| Formula | Space group | Case | Theory | Remark | Result | observed |
|---|---|---|---|---|---|---|
| Rb4SnS4 | P-43m | on the lattice of Cs4SnS4 | LDA | - | VRH Poisson's ratio 0.263; polycrystalline P-wave velocity 2.477 km/s; vt (polycrystal) 1.406 km/s; elastic Debye temperature θD 143.3 K | - |
| MoSeTe | P-6m2 | - | HSE06 | - | calculated energy gap 0.98 eV | - |
| GeSi2O6 | C222, no. 21 | (010) in-plane biaxial strain of +1.6% | PBE+D3(BJ) | - | electron band mass 0.54 m₀ | - |
| ZrPtS4 | P2/m, no. 10 | [010] axis strained by +3%, remaining dimensions unchanged | PBE+D3(BJ) | - | mean nearest-neighbour (NN) spacing 2.460 Å; shortest center-to-vertex distance in the Zr coordination polyhedron 2.545 Å; maximum distance from Zr to its first-shell neighbors 2.572 Å | - |
| SrCaTi2O6 | I-42m, no. 121 | - | SCAN | - | calculated energy gap 2.68 eV | - |
| DyFe4P12 | Im-3 | - | PBE | - | average volume per atom 13.8 Å3/atom | - |
| Ti3GaN4 | Pm-3m, no. 221 | fixed ScTi3N4 cell | PBE | - | mean nearest-neighbour (NN) spacing 2.155 Å; Ga-site bond length averaged over the 6 nearest neighbours 2.155 Å | - |
| AlNbO4 | P2_1, no. 4 | - | PBEsol | - | Al-site bond length averaged over the 7 nearest neighbours 2.062 Å | - |
| NbIr | Pmma, no. 51 | - | SCAN | doubtful: it includes the strain energy of another functional's geometry | ΔHf -0.60 eV atom⁻¹ | - |
| Zr2Ni | I4/mcm, no. 140 | (001) in-plane biaxial strain of +1.2% | LDA | - | average volume per atom 17.4 Å3/atom | unstrained Zr2Ni (I4/mcm): volume 18.47 Å³/atom (diffraction) |
| Si3C | P3m1, no. 156 | at a pressure of 1.5 GPa | PBEsol | - | average DOS within approximately ±0.4 eV of the Fermi level 0.247 states/eV per atom | - |
| SbIn2Bi3 | P-6m2, no. 187 | +3% equibiaxial strain in (10-10), other strain components zero | PBE | - | mean nearest-neighbour (NN) spacing 3.214 Å; shortest center-to-vertex distance in the Sb coordination polyhedron 3.227 Å; maximum distance from Sb to its first-shell neighbors 3.254 Å | - |